Simulation summary

At the DFT-PBEsol level, ordered In₀.₅Ga₀.₅Sb (space group P3m1) (ε = -3.6% along [112̄0], all other strain components zero) shows a mean nearest-neighbour distance of 2.663 Å, a shortest center-to-vertex distance in the Ga coordination polyhedron of 2.633 Å and a maximum first-shell bond length around gallium of 2.673 Å. At the DFT-r2SCAN level, F₆LiMnTi (space group P321) shows a largest on-site spin moment of 4.630 Bohr magnetons. At the DFT-PBEsol level, GaInPSb (space group Pmn2₁) shows an average volume per atom of 27 Å³/atom. At the DFT-r2SCAN level, Cr2FeRuN (space group P4/mmm) (at 3 GPa) shows an average volume per atom of 10 Å³/atom. According to PET-OMAD-S (machine-learned potential), Al₃Ir (space group Pm3̄m) has a formation energy per atom of -0.5 eV atom⁻¹. At the DFT-HSE06 level, Br₂Pb (space group Cmce) ((001) in-plane biaxial strain of -0.5%) shows a computed bandgap energy of 3.2 eV. Experiment gives unstrained Br2Pb (Pnma) an optical gap of 3.97 eV (8 K, polarized reflectance). At the DFT-PBEsol level, Nb₂O₅ (space group I4/mmm) shows a computed bandgap energy of 1.0 eV. Measurements on Nb2O5 (phase not stated) find a band gap of 3.4 eV (approximate). According to DFT-PBEsol, Ge₅Pb₃ (space group Cm) has an average of the 4 shortest interatomic distances from the Pb site of 3.070 Å. At the revPBE level, CrO₆V₃ (space group R3) shows a net magnetization of 0.1 Bohr magnetons per atom. According to DFT-PBE, GeIr₄Pd₄Si₇ (space group Pm) has a formation energy per atom of -0.6 eV atom⁻¹. According to Tersoff (force field), ordered Si₀.₅Ge₀.₅ (space group P3m1) (+1.5% [11̄00]/[0001] shear strain) has a strain energy of 0.766 meV/atom and a shear stress of 0.769 GPa. According to DFT-PBEsol, Se₃W (space group P4/nmm) has an average volume per atom of 33 Å³/atom. According to r2SCAN+D3(BJ), W2MoReS8 (space group P-6m2) (at 0.5 GPa) has an a-axis lattice constant of 3.174 Å, a lattice parameter c of 24.37 Å, a ρ_calc of 7.080 g/cm3, a mean nearest-neighbour distance of 2.399 Å, a shortest center-to-vertex distance in the W coordination polyhedron of 2.406 Å and a maximum first-shell bond length around tungsten of 2.406 Å. According to PET-OMAD-S (machine-learned potential), WMoO6 (space group P4cc) has an average volume per atom of 14 Å³/atom. At the DFT-r2SCAN level, NaCl-type BrK shows an electron band mass of 0.39 m_e. In the lab, it shows an electron mass of 0.7 m_e (polaron, cyclotron resonance). According to SevenNet-l3i5+D3(BJ) (machine-learned potential), CdHgS₄Zn₂ (space group P3m1) ((101̄0) in-plane biaxial strain of +1%) has a lowest Γ-point phonon frequency excluding acoustic modes (imaginary reported as negative) of 29.54 cm^-1. At the SevenNet-l3i5 (machine-learned potential) level, Al₂Hg₃S₆ (space group R3) shows an average volume per atom of 26 Å³/atom. At the DFT-PBEsol level, AgIn (space group P6̄m2) shows a DOS near E_F (about ±0.2 eV) of 0.281 states/eV per atom and a mean magnitude of the group velocity on the Fermi surface of 11.32 10⁵ m/s. According to DFT-PBEsol, N₄Si₂Zr (space group R3m) has an average volume per atom of 10 Å³/atom. According to MACE-MPA-0 (machine-learned potential), As₄CsNi₄Y (space group C2/m) has an average volume per atom of 21 Å³/atom. At the DFT-PBEsol level, Sc2Te3 (space group C2/c) shows a b-axis lattice constant of 7.283 Å, a lattice parameter c of 7.473 Å, a ρ_calc of 6.276 g/cm3, a mean nearest-neighbour distance of 2.895 Å, a β (conventional cell) of 109.2 ° and a shortest center-to-vertex distance in the Sc coordination polyhedron of 2.890 Å. In the lab, Sc2Te3 (phase not stated) shows a density of 5.29 g/cm³. At the rigid-ion Morse (force field) level, ordered Mg₀.₅Zn₀.₅O (space group P3m1) shows a relative energy vs. P3̄m1 ordering of -0.158 meV/atom. According to DFT-PBEsol, MoFe (space group P4/mmm) has a net magnetization of 1.0 Bohr magnetons per atom. According to PBE0, BePbSSe (space group R3m) has a computed direct band gap of 3.497 eV. According to PBE+D3(BJ), SSeW (space group P6̄m2) has a ρ_calc of 8.782 g/cm3, a mean nearest-neighbour distance of 2.472 Å, an a-axis lattice constant of 3.214 Å, a lattice parameter c of 12.47 Å and an average of the 6 shortest interatomic distances from the W site of 2.472 Å. According to SevenNet-l3i5 (machine-learned potential), GaSnTi₆ (space group P6̄m2) has a G_Hill of 20.37 GPa, a Hill Young's modulus E_H of 57.82 GPa, an elastic stiffness constant C11 of 135.7 GPa, an elastic stiffness constant C12 of 109.6 GPa, an elastic stiffness constant C13 of 105.9 GPa and an elastic stiffness constant C33 of 166.2 GPa. According to DFT-PBE, SnGe7 (space group R3m) (+1.5% biaxial strain in the (0001) plane) has a DOS near E_F (about ±0.2 eV) of 0.065 states/eV per atom, a strain energy of 4.530 meV/atom and an average of the two in-plane principal stresses (tension taken as positive) of 1.620 GPa. According to DFT-r2SCAN, PdSe (space group P63/mmc) has a formation energy per atom of -0.3 eV atom⁻¹. According to WC, WO3 (space group P4/nmm) (-1.6% biaxial strain in the (001) plane) has an average volume per atom of 14 Å³/atom. Measurements on unstrained WO3 (P4/nmm) find a volume of 13.83 Å³/atom (diffraction). According to PET-OMAD-S (machine-learned potential), O₆Pb₂SnZr (space group P4/mmm) has an average volume per atom of 14 Å³/atom. According to HSE06@PBE, corundum-type In2O3 (space group R-3c) (+1.5% shear strain between [1-100] and [0001]) has a computed direct band gap of 2.676 eV. In the lab, unstrained In2O3 (Ia-3) shows a band gap of 2.89 eV. At the DFT (LDA) level, hcp Re (space group P6₃/mmc) (ε = +1.6% along [11̄00], all other strain components zero) (remark: doubtful) shows a mean magnitude of the group velocity on the Fermi surface of 4.810 10⁵ m/s.